Calculated properties

Crystal & Space group & System & Theory & Remark & Result & experimental value \\
\hline
AgBaCuSb$_2$ & P4/nmm & (001) face, terminated by half a layer of Ag, with Sb beneath & r²SCAN+rVV10 & - & work function 4.5 eV & - \\
rubidium ruthenate (Rb$_2$RuO$_4$) & Pnma & (001) face, Rb-terminated, with 2 O beneath, from the bulk band edges & r²SCAN & - & ionization potential 3.5 eV & - \\
ordered BeSn$_{0.5}$Si$_{0.5}$As$_2$ & I$\bar{4}$ & (110) face, As-terminated, with BeSi beneath, from the bulk band edges & HSE & - & electron affinity 4.2 eV & - \\
barium trisulfide (BaS$_3$) & P2$_1$2$_1$2 & (010) face, terminated by half a layer of S, with S beneath, from the bulk band edges & r²SCAN+rVV10 & - & ionization potential 5.8 eV & - \\
Ni$_3$Sn$_4$ & C2/m & paired Ni-on-Sn and Sn-on-Ni antisites, charge: 0 & r²SCAN & - & energy to exchange two nearby atoms 2.02 eV & - \\
strontium titanate (SrTiO$_3$) & Imma & (011) face, terminated by SrO (out of SrO$_2$), with O beneath, from the bulk band edges & HSE & - & electron affinity 2.5 eV & SrTiO3 (perovskite, Pm-3m): electron affinity = 4.1 eV (single crystal) \\
AlCuGeS$_4$ & I$\bar{4}$ & germanium on the aluminum site (Ge$_{Al}$), in the growth limit that most favours this defect & r²SCAN with HSE06 band edges & - & formation energy with Fermi level in mid gap 0.51 eV & - \\
K2NiF4-type rubidium tetrachlorocadmate & - & interstitial cadmium (Cd$_{i}$) & r²SCAN+rVV10 with HSE06 band edges & further charges may be stable & zero phonon line (hole capture at charge 0) 2.77 eV; relaxation energy (hole capture at charge 0) 1.45 eV; mean phonon energy (hole capture at charge 0) 15 meV; lower bound on the Huang Rhys factor (hole capture at charge 0) 98.2; classical barrier to nonradiative capture (hole capture at charge 0) 0.30 eV; emission peak if radiative (hole capture at charge 0) 1.32 eV & - \\
Ga2O3 & - & C migration by the interstitial mechanism, β-phase, charge 0 & RPA+ on r²SCAN's orbitals & this method missed its lab check & migration barrier (along [0 1 0]) 1.84 eV & - \\
Hg$_7$K$_2$ & P$\bar{3}$m1 & (0001) face, Hg-terminated, with K beneath & r²SCAN & - & work function 3.3 eV & - \\
BCuSe$_2$ & Pna2$_1$ & beryllium dopant on a boron site (Be$_{B}$) & HSE & - & transition level above valence band (0/-1) 0.07 eV; transition level below conduction band (0/-1) 2.54 eV & - \\
SrCuTeF & P4/nmm & interstitial H & r²SCAN with HSE06 band edges & - & zero phonon line (electron capture at charge 0) 1.67 eV; relaxation energy (electron capture at charge 0) 0.37 eV; mean phonon energy (electron capture at charge 0) 68 meV; classical barrier to nonradiative capture (electron capture at charge 0) 1.15 eV; emission peak if radiative (electron capture at charge 0) 1.30 eV; emission width at 300 K (electron capture at charge 0) 0.40 eV & - \\
CuAl0.5In0.5S2 & I-42d & random alloy & r²SCAN & - & volume 20 Å³/atom & - \\
C$_{14}$H$_{14}$Cl$_2$N$_4$Pb & P2/c & (100) face, terminated by half a layer of Cl, with half a layer of Pb, H, half a layer of Cl and C beneath, from the bulk band edges & HSE & - & electron affinity 3.8 eV & - \\
AlH$_4$KO$_{14}$P$_4$ & P$\bar{1}$ & ($\bar{1}$22) face, terminated by H (out of HPO), with HO$_2$ (out of HPO$_6$), HPO, PO$_4$ (out of HPO$_6$), KAl, HPO$_6$, PO (out of HPO) and HPO beneath & r²SCAN+rVV10 & - & empty surface states below conduction bottom 0.28 eV; tensile surface stress averaged over directions 0.3 N/m & - \\
Ti5Ga2C3 & R-3m & (01-12) surface, ending in Ga over Ti, Ti, C and TiC & r²SCAN & - & surface energy 2.0 J/m2 & - \\